{"compound": "CsLaTiNbO6", "space_group": "F-43m", "method": "SevenNet-0 (machine-learned potential)", "lowest optical phonon frequency at Γ (imaginary shown as negative) [cm⁻¹]": -171.7}
{"compound": "WMo3S8", "space_group": "Pmm2", "system": "+2.4% biaxial strain in the (001) plane, other dimensions held", "method": "DFT (LDA)", "calculated smallest direct gap [eV]": 1.459}
{"compound": "Mg2SSe", "space_group": "P3m1", "system": "at 1 GPa", "method": "PET-OMAD-S (machine-learned potential)", "V/N [Å^3/atom]": 24}
{"compound": "Mg3CdO4", "space_group": "Cm", "method": "DFT-PBEsol", "CBM effective mass [m₀]": 0.29}
{"compound": "orthorhombic nickel germanide", "system": "-2% biaxial strain in the (001) plane", "observed": "NiGe (Pnma): a = 5.4, b = 3.45, c = 5.85 Å (powder, X-ray diffraction, on the paper's own axes)", "method": "DFT-PBEsol", "lattice parameter a [Å]": 5.192, "lattice parameter b [Å]": 3.390, "lattice parameter c [Å]": 5.881, "D_calc [g cm⁻³]": 8.427, "mean distance to the closest neighbouring atom [Å]": 2.314, "shortest Ge–neighbor distance in the first coordination shell [Å]": 2.314}
{"compound": "hexagonal cadmium sulphide", "observed": "a = 5.83 Å, density = 4.8261 g/cm³ (greenockite, X-ray)", "method": "PBE+D3(BJ)", "lattice parameter a [Å]": 4.148, "lattice parameter c [Å]": 6.758, "D_calc [g cm⁻³]": 4.765, "mean distance to the closest neighbouring atom [Å]": 2.537, "shortest interatomic distance involving Cd [Å]": 2.537}
{"compound": "HfZrTiGeO8", "space_group": "I-4", "system": "+3% biaxial strain in the (001) plane", "method": "DFT-PBE", "V/N [Å^3/atom]": 11}
{"compound": "TaAs", "space_group": "I41md", "system": "+0.5% biaxial strain in the (001) plane", "observed": "unstrained TaAs (non-centrosymmetric body-centred tetragonal, I41md): highest zone-centre phonon = 260.9 cm⁻¹ (single crystal, 300 K, polarized Raman scattering)", "method": "DFT-PBE", "remark": "without LO-TO splitting", "top zone-centre optical mode [cm⁻¹]": 250}
{"compound": "InGa6ScN8", "space_group": "P-42m", "system": "on the lattice of InGa6AlN8", "method": "DFT-PBE", "mean distance to the closest neighbouring atom [Å]": 1.974, "mean Sc-site bond distance (CN = 4) [Å]": 2.051}
{"compound": "NaAuBr2", "space_group": "R-3m", "method": "LAK", "remark": "doubtful: it includes the strain energy of another functional's geometry", "formation energy [eV per atom]": -1.0}
{"compound": "GdZnPb", "space_group": "P63/mmc", "method": "DFT-PBE", "D_calc [g cm⁻³]": 9.610, "mean distance to the closest neighbouring atom [Å]": 2.995, "lattice parameter a [Å]": 4.884, "lattice parameter c [Å]": 7.190, "mean Zn-site bond distance (CN = 3) [Å]": 2.820}
{"compound": "NdFeNi4", "space_group": "P-6m2", "system": "-1.2% uniaxial strain along [0001]", "method": "DFT-PBEsol", "DOS near EF (about ±0.2 eV) [states/eV per atom]": 2.303, "degree of spin polarisation around EF [%]": 32.65, "maximum atom-resolved spin moment [μ_B]": 2.833, "strain energy [meV atom⁻¹]": -17.47, "uniaxial stress (+ tensile, − compressive) [GPa]": -2.953}
{"compound": "tetragonal potassium hexabromostannate", "system": "+2% uniaxial strain along [100]", "method": "MACE-MPA-0 (machine-learned potential)", "V/N [Å^3/atom]": 37}
{"compound": "Ag3Sb", "space_group": "Pmm2", "observed": "volume = 18.93 Å³/atom (diffraction)", "method": "DFT (LDA)", "V/N [Å^3/atom]": 18}
{"compound": "Hf3MoS8", "space_group": "P-3m1", "method": "rev-vdW-DF2", "DOS near EF (about ±0.4 eV) [states/eV per atom]": 0.253}
{"compound": "SrGaSiH", "space_group": "P3m1", "method": "DFT-PBE", "remark": "without LO-TO splitting", "top zone-centre optical mode [cm⁻¹]": 1075}